DFT results

Compound; Symmetry; Case; Method; Remark; Result; experimental value
cubic TiZrPbSrO6; No. 216; biaxial ε_∥ = +3.6%, (001) plane; DFT (PBE); -; "volumetric mass density 6.238 g/cc; mean NN distance 2.183 Å; shortest bond length from Zr to its first coordination sphere 2.062 Å; maximum distance from Zr to its first-shell neighbors 2.154 Å; strain perpendicular to the (001) plane -2.032 %"; -
monoclinic TiZrHf2Si4; No. 6; biaxial ε_∥ = +0.8%, (010) plane; revPBE; -; D(E) averaged from about 0.2 eV below to about 0.2 eV above E_F 0.273 states/eV per atom; -
alpha-cristobalite SiO2; P41212; -; PBE+D3(BJ); -; formation energy per atom -2.7 eV/atom; formation enthalpy = -908.3 kJ/mol (298 K)
monoclinic TiSiN2O; No. 9; biaxial ε_∥ = +2.4%, (001) plane; MACE-MPA-0+D3(BJ) (machine-learned potential); doubtful: it relaxed to a cell whose proportions differ from the given one's by over 8%; mean atomic volume 14 Å³ per atom; -
Ta3Hf4ZrSi8; Pmm2; -; DFT (PBEsol); -; D(E) averaged from about 0.4 eV below to about 0.4 eV above E_F 0.525 states/eV per atom; -
monoclinic NbLiO3; No. 14; -; DFT (PBEsol); -; mean atomic volume 12 Å³ per atom; NbLiO3 (R3c): volume = 10.62 Å³/atom (293 K, diffraction)
Ge-IV; -; pressure: 2.5 GPa; GFN1-xTB (tight binding); -; mean atomic volume 22 Å³ per atom; Ge (Fd-3m) at ambient pressure: volume = 22.63 Å³/atom (298 K, diffraction)
Li2NiH4; I4/mmm; -; DFT (PBE); -; "c13 2.92 GPa; c33 76.07 GPa; c44 4.66 GPa; Poisson's ratio (Voigt–Reuss–Hill average) 0.298; longitudinal wave velocity of the polycrystalline aggregate 4.786 km/s; polycrystalline shear wave velocity 2.569 km/s"; -
Ni2ZnO4 spinel; -; +3.6% (111) biaxial strain, out-of-plane dimension fixed; DFT (PBE); doubtful; E(ε) − E(0) 29.11 meV/atom; -
Si2Ni; Fm-3m; -; DFT (PBEsol); -; "volumetric mass density 4.870 g/cc; mean NN distance 2.334 Å; a-axis length 5.391 Å; ⟨d⟩ from the Si site to its 4 NNs 2.334 Å"; density = 4.859 g/cm³ (C1, X-ray), a = 5.395 Å (fluorite)
orthorhombic Ta2Au2P3Cl3; No. 38; in the Ag2Ta2P3Cl3 lattice; DFT (PBE); -; D(E) averaged from about 0.2 eV below to about 0.2 eV above E_F 0.451 states/eV per atom; -
PbPS3; -; sheet; HSE06@PBE; -; ionisation energy 6.6 eV; -
monoclinic AsPN2I4; No. 8; -; DFT (r2SCAN); -; hole conductivity effective mass (directional harmonic mean) 1.374 m₀; -
tetragonal Sn4RuMg; No. 140; biaxial ε_∥ = +2.4%, (001) plane; DFT (r2SCAN); doubtful; D(E) averaged from about 0.4 eV below to about 0.4 eV above E_F 0.253 states/eV per atom; -
trigonal AlGa5N6; No. 156; biaxial ε_∥ = +0.8%, (0001) plane; GFN1-xTB (tight binding); -; "E(ε) − E(0) 1.090 meV/atom; mean in-plane stress σ_∥ (positive = tensile) 1.661 GPa"; -
rhombohedral Fe2NF; No. 166; -; LAK; doubtful: it includes the strain energy of another functional's geometry; formation energy per atom -0.5 eV/atom; -
monoclinic NbWO4; No. 14; -; DFT (PBE); -; formation energy per atom -2.2 eV/atom; -
monoclinic CuAuCs2O2; No. 12; -; DFT (PBEsol); -; mean atomic volume 27 Å³ per atom; -
rock-salt MgO; -; -1.5% uniaxial deformation along [111]; PET-MAD-S 1.6 (machine-learned potential); -; mean atomic volume 9 Å³ per atom; unstrained MgO (Fm-3m): volume = 9.34 Å³/atom (diffraction)
rhombohedral AlGa2GdO6; No. 146; -; DFT (PBEsol); -; "a-axis length 5.142 Å; c lattice constant 13.55 Å; volumetric mass density 6.739 g/cc; mean NN distance 1.946 Å; shortest bond length from Gd to its first coordination sphere 2.201 Å; maximum distance from Gd to its first-shell neighbors 2.475 Å"; -
Pt2NBr; P-4m2; on the lattice of Pt2NI; RPBE; -; average v_F 1.920 10⁵ m/s; -
orthorhombic NbCrO4; No. 63; -; DFT (PBE); -; electron effective mass 0.87 m₀; -
trigonal Zn2HgCdS4; No. 156; -; MACE-MPA-0 (machine-learned potential); -; lowest optical phonon frequency at Γ (imaginary shown as negative) 31.96 cm^-1; -
CrAl3; Pm-3m; -; MACE-MPA-0 (machine-learned potential); without LO-TO splitting; highest Γ-point phonon frequency 301 cm^-1; -